| Formula | Symmetry | Case | Method | Remark | Result | measured |
|---|---|---|---|---|---|---|
| tetragonal LaPtSiSn2 | I4mm, #107 | - | hybrid DFT (HSE06) | - | lowest optical phonon frequency at Γ (imaginary shown as negative) 69.49 cm⁻¹ | - |
| monoclinic BaHfP2 | C2/m, #12 | - | DFT (PBEsol) | - | theoretical bandgap energy 0.00 eV | - |
| tetragonal Ir2MgTa | P4/mmm, #123 | - | DFT (PBEsol) | - | ΔEf -0.53 eV per atom | - |
| tetragonal Al2Cu4HfZn | P4/mmm, #123 | - | DFT (PBEsol) | - | cell volume per atom 13.7 Å³/atom | - |
| Al5As3Sb2 | R3m | - | hybrid DFT (HSE06) | - | me* 0.13 m0 | - |
| tetragonal Au2O4SiZn | I-4, #82 | fixed Ag2ZnSiO4 cell | AM05 | - | DOS within ~0.2 eV of EF 0.478 states/eV per atom | - |
| Cs2AcLaSeS3 | Pm | - | DFT (PBEsol) | - | cell volume per atom 33.5 Å³/atom | - |
| orthorhombic O2Sr | Cmcm, #63 | ε_biax = +1% in the (001) plane | r2SCAN+D3(BJ) | - | ΔE vs. the undeformed cell 1.479 meV per atom; average in-plane normal stress (+ tensile, − compressive) 1.345 GPa | - |
| trigonal LiMgNaSe2 | P3m1, #156 | - | PET-MAD-S 1.6 (machine-learned potential) | - | direction-averaged lattice contribution to the thermal conductivity at 300 K 2.792 W/(m·K); κL perpendicular to c at 300 K 3.468 W/(m·K); κph ∥ c at 300 K 1.440 W/(m·K); average κL at 300 K (isotopically pure) 2.837 W/(m·K) | - |
| Y4C3 | I-43d | - | DFT (r2SCAN) | - | hole conductivity effective mass (directional harmonic mean) 0.223 m0 | - |
| monoclinic Cl6PRb | C2/m, #12 | - | AM05 | - | cell volume per atom 32.6 Å³/atom | - |
| orthorhombic In2Zn | Cmmm, #65 | - | DFT (PBEsol) | - | ΔEf 0.11 eV per atom | - |
| tetragonal Pt4Ti3 | I4/mmm, #139 | uniaxially strained by +1.6% along [100] | DFT (PBEsol) | - | DOS within ~0.2 eV of EF 0.799 states/eV per atom; ΔE vs. the undeformed cell 0.689 meV per atom; applied uniaxial stress (σ > 0 for tension) 0.896 GPa | - |
| monoclinic Ge3MoSiTi | C2, #5 | ε_biax = -0.75% in the (010) plane | hybrid DFT (HSE06) | - | DOS within ~0.2 eV of EF 0.223 states/eV per atom; ΔE vs. the undeformed cell 1.779 meV per atom; average in-plane normal stress (+ tensile, − compressive) -2.916 GPa | - |
| LaNiGe2 | R-3m | - | r2SCAN+rVV10 | - | ΔEf -0.74 eV per atom | - |
| Zr4RhGe | I422 | - | DFT (LDA) | - | cell volume per atom 18.7 Å³/atom | - |
| monoclinic InO8Sc3Sr2 | Cm, #8 | - | DFT (PBEsol) | - | me* 0.99 m0 | - |
| tetragonal AgBiOSe | P4/nmm, #129 | - | rMGGAC | - | me* 0.22 m0 | - |
| Li3AgTe | P63/m | - | DFT (PBEsol) | without LO-TO splitting | ω_max(Γ) 342 cm⁻¹ | - |
| tetragonal MoSi2 | P4/mmm, #123 | fixed MoAl2 cell | hybrid DFT (HSE06) | - | theoretical bandgap energy 0.00 eV | - |
| tetragonal AgCdCu | I4mm, #107 | - | HISS+SOC | - | theoretical bandgap energy 0.00 eV | - |
| BaTiV2O8 | P-3m1 | - | DFT (PBEsol) | - | theoretical bandgap energy 2.31 eV | - |
| tetragonal CaCl8SrZn2 | I-4, #82 | strained +5.4% in shear between [001] and [110] | DFT (PBEsol) | without LO-TO splitting | ω_max(Γ) 292 cm⁻¹ | - |
| Ti2Ru | I4/mmm | - | vdW-DF-cx | - | DOS within ~0.2 eV of EF 0.986 states/eV per atom; ⟨vF⟩ 3.134 10⁵ m/s; orientationally averaged unscreened plasma frequency 4.655 eV; unscreened plasma energy in the basal plane 5.236 eV; unscreened plasma frequency along c 3.191 eV; direction-averaged ρλ 8.625 10⁻¹⁶ Ω m² | - |
| BaSrMg2SeS3 | Pmm2 | - | optB88-vdW | - | ΔEf -2.07 eV per atom | - |
| orthorhombic PbTe3Zn2 | Imm2, #44 | - | DD-r2SCANH | - | theoretical lowest direct band-gap energy E_dir 2.437 eV | - |
| monoclinic HLaO3Se | P2_1/m, #11 | - | hybrid DFT (HSE06) | - | cell volume per atom 19.4 Å³/atom | - |
| tetragonal AlRu | P4/mmm, #123 | - | DFT (LDA) | - | cell volume per atom 12.9 Å³/atom | AlRu (Pm-3m): volume 13.39 Å³/atom (diffraction) |
| orthorhombic CuO3Si | Pmma, #51 | - | HSE06+D3(BJ) | not the ground state | cell volume per atom 11.2 Å³/atom | CuO3Si (R-3): volume 15.50 Å³/atom (diffraction) |
| Sc2Co3Ga | R-3m | at 5 GPa | HSE03 | - | DOS within ~0.2 eV of EF 0.539 states/eV per atom | - |
| hexagonal CoSe | P6_3/mmc, #194 | - | DFT (PBEsol) | - | cell volume per atom 13.9 Å³/atom | volume 15.12 Å³/atom (diffraction) |
| trigonal Al2B | P-3m1, #164 | - | r2SCAN+D3(BJ) | - | lowest optical phonon frequency at Γ (imaginary shown as negative) 278.4 cm⁻¹ | - |